Computed values

crystal	symmetry	system	theory	V/N [A^3/atom]	measured
Al₂GaIn₃N₆	No. 8	-	MACE-MPA-0 (machine-learned potential)	13	-
C₂SiTa	No. 156	P3m1-type order, 12% pairs of dissimilar atoms	PBE	12	-
BaCd2P2	P-3m1	+0.8% biaxial strain in the (0001) plane	PBE	26	-
O₅TiW	No. 107	-	PBE	18	-
LaScSi2O7	C2	-	MACE-MPA-0+D3(BJ) (machine-learned potential)	13	-
N₄Nb₃Ti	No. 187	-	PBE	11	-
Ag₃CuNi₂Sn₂	No. 115	uniaxially strained by -0.8% along [100]	SevenNet-l3i5 (machine-learned potential)	16	-
CoPdRuSi₆	No. 44	-	PET-OMat-S (machine-learned potential)	14	-
AlFe₃GeMo₃	No. 6	(010) biaxial strain, ε = +2.4%	PBE	14	-
ordered Zr₀.₅Ti₀.₅O₂	No. 115	pressurized to 2 GPa	PBEsol	10	-
ordered Ba₀.₅Sr₀.₅HfO₃	No. 123	(001) biaxial strain, ε = +1.6%	PET-MAD-S 1.6 (machine-learned potential)	15	-
Ge3Si2C	Imm2	at 10 GPa	PBEsol	16	-
NbW	I41/amd	-	PET-OMat-S (machine-learned potential)	17	-
Al₂O₆ScTi	No. 146	-	SevenNet-0 (machine-learned potential)	10	-
titanium mononitride	-	-	SCAN	9	volume 9.49 Å³/atom (diffraction)
ordered PtAs₁.₇₅Sb₀.₂₅	No. 146	-	MACE-MPA-0 (machine-learned potential)	19	-